DFT-PBEsol gives SrCaRu₂O₆ in Amm2 a density of states within about 0.2 eV of the Fermi level of 0.639 states/eV per atom.
DFT (r2SCAN) gives K₂NiF₅ in C2/m a calculated gap between filled and empty bands at the mesh's k-points, which can be wider than the band gap (0 if under 0.1 eV) of 1.18 eV.
MACE-MPA-0 (machine-learned potential) gives InAl₃Se₆ in Cm a shear modulus (Hill average) of 21.61 GPa, a Young's modulus (Hill average) of 56.92 GPa, a Poisson's ratio (Hill average) of 0.317, a longitudinal speed of sound in a polycrystal of 4.193 km/s, a transverse speed of sound in a polycrystal of 2.170 km/s and an elastic Debye temperature of 249.9 K.
DFT (r2SCAN) gives Sc₅Ge₃ in P6₃/mcm a density of states within about 0.4 eV of the Fermi level of 0.564 states/eV per atom.
DFT-PBEsol predicts that NiCu in Pm3̄m (remark: doubtful) has a density of states within about 0.2 eV of the Fermi level of 1.198 states/eV per atom and a spin polarisation near the Fermi level of -51.80 %.
rVV10 predicts that Sn₄C₉Si₃ in P3m1 (at 8 GPa) has a density of states within about 0.4 eV of the Fermi level of 0.166 states/eV per atom.
DFT-PBE predicts that TiWO5 in I4mm has a formation energy of -2.41 eV per atom.
MACE-MPA-0 (machine-learned potential) predicts that Mg₂HfGeO₆ in R3 has an elastic constant C44 of 68.25 GPa, a Poisson's ratio (Hill average) of 0.266, a longitudinal speed of sound in a polycrystal of 6.412 km/s, a transverse speed of sound in a polycrystal of 3.618 km/s and an elastic Debye temperature of 540.8 K.
As measured, ZrO2 (tetragonal, P42/nmc) has a smallest direct gap of 5.87 eV (film, nanostructure, 5 nm layers in Al2O3 nanolaminate, Al2O3 absorption subtracted, optical transmission and reflection). HSE03 gives t-ZrO₂ (at 3 GPa) a calculated smallest direct gap of 5.569 eV.
SevenNet-0 (machine-learned potential) gives FeCo₂ in C2/m ((001) biaxial strain, ε∥ = +3%, ε⊥ = 0) an energy relative to the unstrained cell of 11.56 meV/atom and a mean in-plane stress, positive in tension of 6.103 GPa.
In the lab, HfTiO4 (orthorhombic, Pbcn) shows an optical gap of 3.42 eV (nanostructure, nanocrystalline sputtered film, allowed indirect transition, optical transmission). rev-vdW-DF2 predicts that HfTiO4 in P-421m has a calculated band gap of 2.24 eV.
SevenNet-0 (machine-learned potential) gives Ni₂Cu₂N in P4/mmm a lowest optical phonon at the zone centre (negative if imaginary) of 94.46 cm⁻¹.
GW (G0W0 from PBE) gives InGaAl₂O₆ in R3 (at 7.5 GPa) a calculated band gap of 5.56 eV.
DFT (LDA) gives Cd₂PI in P3m1 ((0001) biaxial strain, ε∥ = -2.4%, ε⊥ = 0) a lowest optical phonon at the zone centre (negative if imaginary) of 25.05 cm⁻¹.
Experiment gives Li2Sb (P-62c) a volume of 19.83 Å³/atom (diffraction). PET-OMat-S (machine-learned potential) predicts that Li₂Sb in P4/nmm has a volume of 20.1 Å³ per atom.
DFT-PBEsol predicts that AuCuSn₈ in C222 (under uniaxial strain of -2% in the [100] direction) has an energy relative to the unstrained cell of 1.600 meV/atom and a uniaxial stress, positive in tension of -1.161 GPa.
rev-vdW-DF2 predicts that Ge3BiGaTe6 in R3m (-1.2% biaxial strain in the (0001) plane) has a volume of 28.6 Å³ per atom.
DFT-PBEsol predicts that NiAl₂ in P3̄m1 (under uniaxial strain of -1.6% in the [0001] direction) has a lattice constant a of 2.792 Å, a lattice constant c of 5.950 Å, a density of 4.658 g/cm³, a mean distance to the nearest neighbour of 2.438 Å, a shortest distance from Al to its first shell of neighbours of 2.438 Å and a longest distance from Al to its first shell of neighbours of 2.438 Å.
Experimentally, NiFe (alloy, Fm-3m) has a saturation moment per atom of 1.64 μB (magnetic induction). DFT-PBE gives L10 NiFe in P4/mmm a magnetic moment of 1.63 μB per atom.
Tersoff (force field) gives SiGe in I4̄m2 a lowest optical phonon at the zone centre (negative if imaginary) of 144.7 cm⁻¹.
MACE-MPA-0 (machine-learned potential) gives Li3NbS4 in P-43m a bulk modulus of 15 GPa.
PET-MAD-S 1.6 (machine-learned potential) gives ZrTi3Si4 in Pm a bulk modulus of 136 GPa.
PW91 gives Hf₂Ti₂VN₅ in I4mm (remark: doubtful: it includes the strain energy of another functional's geometry) a formation energy of -1.59 eV per atom.
DFT (LDA) gives Al3InGaN5 in R3m (remark: without LO-TO splitting) a highest zone-center phonon of 773 cm⁻¹.